Simulation summary

Formula, Symmetry, Case, Theory, Remark, Result, expt.
LiGeP, P3m1, -, DFT-PBEsol, -, elastic stiffness coefficient c13 14.78 GPa; elastic stiffness coefficient c33 52.10 GPa; elastic stiffness coefficient c44 11.49 GPa; polycrystalline Poisson's ratio ν (Hill average) 0.254; aggregate compressional wave velocity VP 4.745 km/s; shear sound speed (polycrystalline) 2.724 km/s, -
BaSrBiBr, "R-3m, No. 166", -, rev-vdW-DF2, -, calculated VBM–CBM gap 1.5 eV, -
VWTi2Si4, "Pmm2, No. 25", -, DFT-PBEsol, -, bulk resistivity at room temperature 21 μΩ·cm, -
ordered Mg1.5Zn0.5ScAu, "P-4m2, No. 115", -, DFT-PBEsol, -, calculated VBM–CBM gap 0.0 eV, -
TiTa2WN4, "P3m1, No. 156", -, DFT-HSE06, -, calculated VBM–CBM gap 0.0 eV, -
Sn2GePb9, "P3m1, No. 156", -, DFT-HSE06, -, calculated VBM–CBM gap 0.0 eV, -
α-O, "C2/m, No. 12", -, DFT (LDA), without LO-TO splitting, highest Γ-point phonon frequency 1603 cm⁻¹, -
Nb4InZnC2, "P-6m2, No. 187", -, MACE-MPA-0 (machine-learned potential), -, elastic stiffness coefficient c44 81.80 GPa; polycrystalline Poisson's ratio ν (Hill average) 0.287; aggregate compressional wave velocity VP 5.770 km/s; shear sound speed (polycrystalline) 3.152 km/s; θD from the mean sound velocity 419.1 K, -
KAuC2, "P42/mmc, No. 131", under biaxial strain of +2.4% in the (001) plane, EV93, -, ε∞ (isotropic average) 3.663; mean long-wavelength refractive index 1.914; optical birefringence (extraordinary minus ordinary) -0.301, -
NbW3, "Immm, No. 71", P = 6 GPa, HISS, -, mean atomic volume 16 Å³ per atom, -
ordered Cd0.5Hg0.5S0.5Te0.5, "Pmm2, No. 25", -, DFT-HSE06, -, calculated VBM–CBM gap 0.3 eV, -
BaCa4Cd, "P4/mmm, No. 123", "(001) biaxial strain, ε∥ = +3%, ε⊥ = 0", DFT-r2SCAN, -, density of electronic states g(E) within roughly 0.2 eV on either side of the Fermi level 1.032 states/eV per atom; ΔE vs. the undeformed cell 9.174 meV atom⁻¹; average in-plane stress (tensile positive) 1.114 GPa, -
SrCaB4C4, I422, -, DFT-PBEsol, -, B0 137 GPa, -
Ta4NbCN4, "P3m1, No. 156", -, DFT-HSE06, -, density of electronic states g(E) within roughly 0.2 eV on either side of the Fermi level 0.180 states/eV per atom, -
ordered PbSe0.8Te0.2, "C2/m, No. 12", under uniaxial strain of +1.5% in the [001] direction, SevenNet-0 (machine-learned potential), -, lowest optical phonon frequency at Γ (imaginary shown as negative) 31.11 cm⁻¹, -
ordered Hg0.2Zn0.8Te, "Imm2, No. 44", -, HISS, -, calculated VBM–CBM gap 1.9 eV, -
HfTi2NbN4, "P3m1, No. 156", -, HISS, -, density of electronic states g(E) within roughly 0.2 eV on either side of the Fermi level 0.327 states/eV per atom, -
cubic double perovskite Sr2MnTeO6, -, -, DFT-HSE06, not the ground state, "volumetric mass density 5.788 g/cm³; mean nearest-neighbour distance 2.117 Å; lattice constant a 8.045 Å; ⟨dNN⟩ (Sr site, 12-fold coordination) 2.846 Å", -
V2RuNiSn2, "I-42d, No. 122", -, DFT-HSE06, -, calculated Eg (direct) 0.777 eV, -
InGa2Al3P6, "Pmm2, No. 25", same cell size and shape as InGa2Al3As6, DD-PBE0, -, calculated Eg (direct) 1.823 eV, -
ZrHf2B6, "P6/mmm, No. 191", -, DFT-PBEsol, -, density of electronic states g(E) within roughly 0.2 eV on either side of the Fermi level 0.096 states/eV per atom; isotropic shear modulus μ (Hill approximation) 251.2 GPa; modulus of elasticity (Hill average) 568.9 GPa; elastic stiffness coefficient c11 610.5 GPa; elastic stiffness coefficient c12 63.47 GPa; elastic stiffness coefficient c13 129.9 GPa, -
Ba2In, "I4/mcm, No. 140", -, OFR2, -, density of electronic states g(E) within roughly 0.2 eV on either side of the Fermi level 0.974 states/eV per atom, -
Ca2PtBi3, "R32, No. 155", -, DFT-r2SCAN, doubtful: the cell and its end members may not have kept one structure, mixing energy relative to CaBi and PtBi in the P63/mmc structure 112.4 meV atom⁻¹, -
WC-type NbN, -, -, HSEsol, -, mean atomic volume 10 Å³ per atom, volume 10.44 Å³/atom (diffraction)
BaPdIn, P-6m2, -, DFT-r2SCAN, -, lattice constant a 4.706 Å; c-axis lattice parameter 4.758 Å; volumetric mass density 6.523 g/cm³; mean nearest-neighbour distance 3.015 Å, -
TaSi2, "Cmcm, No. 63", same cell size and shape as HfSi2, DFT-PBEsol, -, density of electronic states g(E) within roughly 0.2 eV on either side of the Fermi level 0.457 states/eV per atom, -
AuSnSb, "P3m1, No. 156", -, PET-MAD-S 1.6 (machine-learned potential), -, elastic stiffness coefficient c11 43.18 GPa; elastic stiffness coefficient c12 53.80 GPa; elastic stiffness coefficient c13 34.51 GPa; elastic stiffness coefficient c33 63.00 GPa; elastic stiffness coefficient c44 0.37 GPa, -
NiS2, "Pnnm, No. 58", -, WC, doubtful: it includes the strain energy of another functional's geometry, E_f -0.3 eV/atom, NiS2 (Pa-3): formation enthalpy -131.38 kJ/mol (298 K)
TaW4Nb, Cmm2, -, vdW-DF, doubtful: it includes the strain energy of another functional's geometry, E_f 0.0 eV/atom, -
PbSWO6, P3, -, rMS-RPBEl, -, electron effective mass 1.17 m0, -
Ba4AsCl5, Immm, -, DFT-HSE06, -, volumetric mass density 3.618 g/cm³; mean nearest-neighbour distance 3.137 Å; lattice constant a 4.812 Å; length of lattice vector b 8.663 Å; c-axis lattice parameter 17.65 Å; mean separation ⟨d⟩ between chlorine and its 4 closest neighbors 3.197 Å, -
BaLu2O4, "Fd-3m, No. 227", -, DFT-PBEsol, -, E_f -3.3 eV/atom, -